Compound	Symmetry	Case	measured	Functional	Remark	Result
TaMoS$_2$Se$_2$	P3m1	-	-	r2SCAN+D3(BJ)	-	mass density 6.918 g/cm^3; mean nearest-neighbour (NN) spacing 2.488 Å; a 3.312 Å; length of lattice vector c 25.22 Å; mean distance between the molybdenum site and the 6 closest atoms 2.459 Å
hafnium(IV) sulfide	Fm$\bar{3}$m	-	HfS2 (P-3m1): density = 6.03 g/cm³	DFT (LDA)	-	mass density 7.073 g/cm^3; mean nearest-neighbour (NN) spacing 2.645 Å; a 6.108 Å; minimum distance from Hf to any other atom 2.645 Å
WHfO4	P21/c	-	-	DFT-PBEsol	-	mass density 9.995 g/cm^3; mean nearest-neighbour (NN) spacing 2.008 Å; a 5.696 Å; b-axis lattice constant 4.842 Å; length of lattice vector c 5.736 Å; β (conventional cell) 116.4 degrees
cubic perovskite strontium cobaltate	-	-	density = 5.605 g/cm³ (perovskite, from unit-cell volume), a = 3.836 Å (cubic perovskite, polycrystal, high-pressure synthesis)	DFT-PBEsol	-	mass density 6.035 g/cm^3; mean nearest-neighbour (NN) spacing 2.040 Å; a 3.769 Å; mean distance between the cobalt site and the 6 closest atoms 1.884 Å
manganous pyrophosphate	C2/m	C2 before optimization	density = 3.71 g/cm³ (monoclinic, 298 K), a = 6.62, b = 8.578, c = 4.538 Å (powder, 296 K, X-ray diffraction, on the paper's own axes)	DFT (LDA)	not the ground state	mass density 3.905 g/cm^3; mean nearest-neighbour (NN) spacing 1.630 Å; a 6.530 Å; b-axis lattice constant 8.416 Å; length of lattice vector c 4.503 Å; β (conventional cell) 102.7 degrees
Co2RuNi	P-6m2	-	-	DFT-PBE	not the ground state	mass density 9.798 g/cm^3; mean nearest-neighbour (NN) spacing 2.509 Å; a 2.582 Å; length of lattice vector c 8.151 Å; mean distance between the ruthenium site and the 12 closest atoms 2.569 Å
Al$_3$B$_3$N$_5$As	Amm2	-	-	DFT-r2SCAN	-	mass density 3.105 g/cm^3; mean nearest-neighbour (NN) spacing 1.632 Å; a 5.257 Å; b-axis lattice constant 2.685 Å; length of lattice vector c 19.58 Å; mean distance between the arsenic site and the 3 closest atoms 2.621 Å
Cd2HgS3	Imm2	-	-	DFT-PBE	-	mass density 5.469 g/cm^3; mean nearest-neighbour (NN) spacing 2.574 Å; a 4.216 Å; b-axis lattice constant 12.63 Å; length of lattice vector c 5.949 Å; mean distance between the sulfur site and the 4 closest atoms 2.579 Å
ZnZrCSe	P3m1	-	-	DFT-PBE	-	mass density 5.132 g/cm^3; mean nearest-neighbour (NN) spacing 2.196 Å; a 3.792 Å; length of lattice vector c 6.432 Å; mean distance between the zinc site and the 3 closest atoms 2.201 Å
3R-silver nickel oxide	R$\bar{3}$m	-	a = 2.939, c = 18.37 Å (diffraction)	DFT-PBEsol	-	mass density 7.426 g/cm^3; mean nearest-neighbour (NN) spacing 1.969 Å; a 2.904 Å; length of lattice vector c 18.24 Å; mean distance between the nickel site and the 6 closest atoms 1.933 Å
Pd$_4$Al$_3$Sn	R3	-	-	DFT-r2SCAN	-	mass density 8.420 g/cm^3; mean nearest-neighbour (NN) spacing 2.588 Å; a 7.005 Å; length of lattice vector c 8.707 Å; mean distance between the tin site and the 13 closest atoms 2.884 Å
Sn$_2$SSe	Pmc2$_1$	-	-	rev-vdW-DF2	-	mass density 5.554 g/cm^3; mean nearest-neighbour (NN) spacing 2.692 Å
Sr$_2$ZrRuO$_6$	P4/mmm	-	-	DFT-PBEsol	not the ground state	mass density 5.892 g/cm^3; mean nearest-neighbour (NN) spacing 2.152 Å; a 4.027 Å; length of lattice vector c 8.056 Å; mean distance between the ruthenium site and the 4 closest atoms 1.986 Å
PdNi$_3$Al$_4$	P4/mmm	-	-	DFT-PBEsol	-	mass density 6.568 g/cm^3; mean nearest-neighbour (NN) spacing 2.504 Å; a 2.886 Å; length of lattice vector c 11.86 Å; mean distance between the palladium site and the 14 closest atoms 2.769 Å
CaNi$_2$Ge$_2$	I4/mmm	-	-	DFT-PBE	-	mass density 5.975 g/cm^3; mean nearest-neighbour (NN) spacing 2.530 Å; a 4.096 Å; length of lattice vector c 10.03 Å; mean distance between the nickel site and the 4 closest atoms 2.367 Å
CdZnTe$_2$	R3m	-	-	DFT-r2SCAN	-	mass density 5.647 g/cm^3; mean nearest-neighbour (NN) spacing 2.699 Å; a 4.471 Å; length of lattice vector c 22.07 Å; minimum distance from Cd to any other atom 2.798 Å
HfSnO4	P21/c	-	-	DFT-PBEsol	-	mass density 8.123 g/cm^3; mean nearest-neighbour (NN) spacing 2.065 Å; a 5.780 Å; b-axis lattice constant 4.790 Å; length of lattice vector c 5.762 Å; β (conventional cell) 112.2 degrees
Sc$_2$LuAlO$_6$	R3	-	-	DFT-PBE	-	mass density 5.599 g/cm^3; mean nearest-neighbour (NN) spacing 2.007 Å; a 5.301 Å; length of lattice vector c 14.18 Å; mean distance between the lutetium site and the 3 closest atoms 2.130 Å
Re$_4$S$_3$Se$_3$Te$_2$	P3m1	-	-	rev-vdW-DF2	-	mass density 9.064 g/cm^3; mean nearest-neighbour (NN) spacing 2.509 Å; a 3.299 Å; length of lattice vector c 25.92 Å; mean distance between the rhenium site and the 6 closest atoms 2.538 Å
VSi	Pnma	-	-	DFT-r2SCAN	-	mass density 5.054 g/cm^3; mean nearest-neighbour (NN) spacing 2.406 Å; a 6.006 Å; b-axis lattice constant 3.647 Å; length of lattice vector c 4.742 Å; mean distance between the vanadium site and the 7 closest atoms 2.499 Å
Al$_3$As$_2$P	P3m1	-	-	DFT-PBE	-	mass density 3.204 g/cm^3; mean nearest-neighbour (NN) spacing 2.431 Å; a 3.999 Å; length of lattice vector c 9.798 Å; mean distance between the phosphorus site and the 4 closest atoms 2.416 Å
L12 NbCo3	Pm-3m	-	-	DFT-PBEsol	-	mass density 9.732 g/cm^3; mean nearest-neighbour (NN) spacing 2.534 Å; a 3.583 Å; mean distance between the cobalt site and the 12 closest atoms 2.534 Å
PbCdSeTe	R3m	-	-	DFT-PBEsol	-	mass density 7.927 g/cm^3; mean nearest-neighbour (NN) spacing 2.946 Å; a 4.280 Å; length of lattice vector c 20.84 Å; mean distance between the cadmium site and the 6 closest atoms 2.932 Å
RuFe3C4	R3	-	-	DFT-PBEsol	-	mass density 7.479 g/cm^3; mean nearest-neighbour (NN) spacing 1.891 Å; a 5.882 Å; length of lattice vector c 7.039 Å; mean distance between the carbon site and the 13 closest atoms 2.441 Å